{"compound": "tetragonal Br₂CuNa", "space_group": "P4/mmm", "method": "LDA", "C33 [GPa]": 88.52, "C44 [GPa]": 12.12}
{"compound": "tetragonal zirconium orthogermanate", "space_group": "I4̄m2", "method": "LDA", "C33 [GPa]": 274.1, "C44 [GPa]": 37.86, "isotropic Poisson ratio (VRH)": 0.367, "isotropic aggregate V_P [km s⁻¹]": 7.188, "polycrystalline transverse sound velocity [km s⁻¹]": 3.293, "θ_D from elastic constants [K]": 480.1}
{"compound": "trigonal ordered Cd₀.₂₅Zn₀.₇₅Se₀.₂₅Te₀.₇₅", "space_group": "P3m1", "method": "PBEsol", "C33 [GPa]": 96.94, "C44 [GPa]": 17.06, "isotropic Poisson ratio (VRH)": 0.318, "isotropic aggregate V_P [km s⁻¹]": 3.653, "polycrystalline transverse sound velocity [km s⁻¹]": 1.889, "θ_D from elastic constants [K]": 207.4}
{"compound": "tetragonal NTaV", "space_group": "P4/nmm", "method": "PBEsol", "C33 [GPa]": 493.6, "C44 [GPa]": 130.6, "directionally averaged bare plasma frequency [eV]": 5.060, "bare in-plane plasma frequency ω_p,ab [eV]": 5.791, "free-carrier plasma energy in the c direction [eV]": 3.122, "directionally averaged resistivity–mean free path product [10⁻¹⁶ Ω m²]": 11.19}
{"compound": "KNaAl2Te4", "space_group": "I422", "method": "rev-vdW-DF2", "C33 [GPa]": 69.70, "C44 [GPa]": 14.10, "isotropic Poisson ratio (VRH)": 0.251, "isotropic aggregate V_P [km s⁻¹]": 3.130, "polycrystalline transverse sound velocity [km s⁻¹]": 1.804, "θ_D from elastic constants [K]": 191.3}
{"compound": "tetragonal FH₂Sc", "space_group": "P4/mmm", "system": "in the unit cell of InH₂F", "method": "PW91", "C33 [GPa]": 137.0, "C44 [GPa]": 16.18, "isotropic Poisson ratio (VRH)": 0.288, "isotropic aggregate V_P [km s⁻¹]": 6.625, "polycrystalline transverse sound velocity [km s⁻¹]": 3.612, "θ_D from elastic constants [K]": 477.9}
{"compound": "tetragonal NRuTa", "space_group": "P4/nmm", "method": "PBEsol", "C33 [GPa]": 466.1, "C44 [GPa]": 144.6, "directionally averaged bare plasma frequency [eV]": 5.339, "bare in-plane plasma frequency ω_p,ab [eV]": 6.307, "free-carrier plasma energy in the c direction [eV]": 2.441, "directionally averaged resistivity–mean free path product [10⁻¹⁶ Ω m²]": 8.676}
{"compound": "BeCd2Te3", "space_group": "P3m1", "method": "PBEsol", "C33 [GPa]": 90.20, "C44 [GPa]": 15.29, "isotropic Poisson ratio (VRH)": 0.330, "isotropic aggregate V_P [km s⁻¹]": 3.458, "polycrystalline transverse sound velocity [km s⁻¹]": 1.740, "θ_D from elastic constants [K]": 186.8}
{"compound": "hexagonal diamond elemental silicon", "space_group": "P6₃/mmc", "method": "GFN1-xTB (tight binding)", "C33 [GPa]": 171.2, "C44 [GPa]": 34.60, "isotropic Poisson ratio (VRH)": 0.271, "Vickers hardness predicted by an empirical model [GPa]": 6.768, "isotropic aggregate V_P [km s⁻¹]": 8.208, "polycrystalline transverse sound velocity [km s⁻¹]": 4.601, "experiment": "Si (Fd-3m): longitudinal speed of sound 8490 m/s, or 8.49 km/s (typical value), transverse speed of sound 5.35 km/s (298 K, isotropic average from elastic moduli); Si (cubic, Fd-3m): Poisson's ratio 0.28; Si (diamond, Fd-3m): Knoop hardness 1150 kgf/mm² (300 K)"}
{"compound": "hexagonal C₂NbSi", "space_group": "P6₃mc", "method": "LDA", "C33 [GPa]": 413.6, "C44 [GPa]": 43.93}
{"compound": "tetragonal AsSiW", "space_group": "P4/nmm", "method": "r²SCAN", "C33 [GPa]": 290.2, "C44 [GPa]": 96.50, "isotropic Poisson ratio (VRH)": 0.291, "isotropic aggregate V_P [km s⁻¹]": 5.334, "polycrystalline transverse sound velocity [km s⁻¹]": 2.894, "θ_D from elastic constants [K]": 386.2}
{"compound": "2H-aluminium nitride", "method": "PBE", "C33 [GPa]": 352.3, "C44 [GPa]": 111.5, "experiment": "C33 388.5 GPa (single crystal, ultrasonic pulse-echo), C44 118 GPa (hexagonal, single crystal, 298 K)"}
{"compound": "tetragonal GaH₄Th₂", "space_group": "I4/mcm", "method": "PBEsol", "C33 [GPa]": 206.9, "C44 [GPa]": 65.32, "isotropic Poisson ratio (VRH)": 0.248, "isotropic aggregate V_P [km s⁻¹]": 4.440, "polycrystalline transverse sound velocity [km s⁻¹]": 2.570, "θ_D from elastic constants [K]": 362.5}
{"compound": "2H-SnS2", "space_group": "P-3m1", "method": "LDA", "C33 [GPa]": 39.19, "C44 [GPa]": 16.15, "isotropic Poisson ratio (VRH)": 0.250, "experiment": "C33 39 GPa (2H (also labelled 1T), trigonal berndtite, single crystal, 295 K, rho*v_L^2 from time-domain Brillouin scattering velocity)"}
{"compound": "rhombohedral InN₂Y", "space_group": "R3̄m", "method": "PBEsol", "C33 [GPa]": 300.6, "C44 [GPa]": 69.59}
{"compound": "tetragonal ordered Sn₀.₂₅Si₀.₇₅", "space_group": "P4̄m2", "method": "vdW-DF-cx", "C33 [GPa]": 115.9, "C44 [GPa]": 52.15, "isotropic Poisson ratio (VRH)": 0.242, "Vickers hardness predicted by an empirical model [GPa]": 6.677, "isotropic aggregate V_P [km s⁻¹]": 6.069, "polycrystalline transverse sound velocity [km s⁻¹]": 3.542}
{"compound": "Al5GaN6", "space_group": "P3m1", "method": "PBEsol", "C33 [GPa]": 362.7, "C44 [GPa]": 105.9, "isotropic Poisson ratio (VRH)": 0.255, "Vickers hardness predicted by an empirical model [GPa]": 17.61, "isotropic aggregate V_P [km s⁻¹]": 9.707, "polycrystalline transverse sound velocity [km s⁻¹]": 5.567}
{"compound": "Y2O3", "space_group": "P-4m2", "method": "PBEsol", "C33 [GPa]": 213.9, "C44 [GPa]": 27.37, "isotropic Poisson ratio (VRH)": 0.321, "isotropic aggregate V_P [km s⁻¹]": 6.076, "polycrystalline transverse sound velocity [km s⁻¹]": 3.118, "θ_D from elastic constants [K]": 418.6, "experiment": "Y2O3 (Ia-3): Poisson's ratio 0.295 (293 K), longitudinal speed of sound 6.931 km/s (polycrystal, 99.7% dense, ultrasonic); Y2O3 (cubic, Ia-3): transverse speed of sound 3.609 km/s (polycrystal, 298 K, resonance), Debye temperature 465 K (single crystal)"}
{"compound": "trigonal Cd₂F₆Sr", "space_group": "P3̄m1", "system": "in the unit cell of SrCa₂F₆", "method": "PBEsol", "C33 [GPa]": 122.1, "C44 [GPa]": 39.49, "isotropic Poisson ratio (VRH)": 0.353, "isotropic aggregate V_P [km s⁻¹]": 4.732, "polycrystalline transverse sound velocity [km s⁻¹]": 2.254, "θ_D from elastic constants [K]": 312.1}
{"compound": "tetragonal InNSr", "space_group": "P4₂/mmc", "system": "in the unit cell of LiSrN", "method": "PBE", "C33 [GPa]": 121.4, "C44 [GPa]": 54.24, "isotropic Poisson ratio (VRH)": 0.289, "isotropic aggregate V_P [km s⁻¹]": 5.592, "polycrystalline transverse sound velocity [km s⁻¹]": 3.046, "θ_D from elastic constants [K]": 384.0}
{"compound": "trigonal Ba₂O₉SrTi₃", "space_group": "P3̄m1", "method": "PBEsol", "C33 [GPa]": 343.4, "C44 [GPa]": 111.7, "isotropic Poisson ratio (VRH)": 0.237, "isotropic aggregate V_P [km s⁻¹]": 7.580, "polycrystalline transverse sound velocity [km s⁻¹]": 4.450, "θ_D from elastic constants [K]": 636.6}
{"compound": "chalcopyrite zinc germanium diarsenide", "space_group": "I4̄2d", "method": "PBEsol", "C33 [GPa]": 104.5, "C44 [GPa]": 52.10, "isotropic Poisson ratio (VRH)": 0.256, "isotropic aggregate V_P [km s⁻¹]": 4.780, "polycrystalline transverse sound velocity [km s⁻¹]": 2.739, "θ_D from elastic constants [K]": 321.2, "experiment": "transverse speed of sound 2.73 km/s, Debye temperature 263 K (from elastic constants)"}
{"compound": "trigonal BInPSb", "space_group": "P3m1", "method": "PBE", "C33 [GPa]": 188.5, "C44 [GPa]": 32.76, "isotropic Poisson ratio (VRH)": 0.233, "Vickers hardness predicted by an empirical model [GPa]": 6.816, "isotropic aggregate V_P [km s⁻¹]": 5.000, "polycrystalline transverse sound velocity [km s⁻¹]": 2.949}
{"compound": "trigonal Cu₂InO₄Sc", "space_group": "P3̄m1", "method": "r²SCAN", "C33 [GPa]": 373.8, "C44 [GPa]": 19.83, "isotropic Poisson ratio (VRH)": 0.362, "isotropic aggregate V_P [km s⁻¹]": 6.082, "polycrystalline transverse sound velocity [km s⁻¹]": 2.832, "θ_D from elastic constants [K]": 401.9}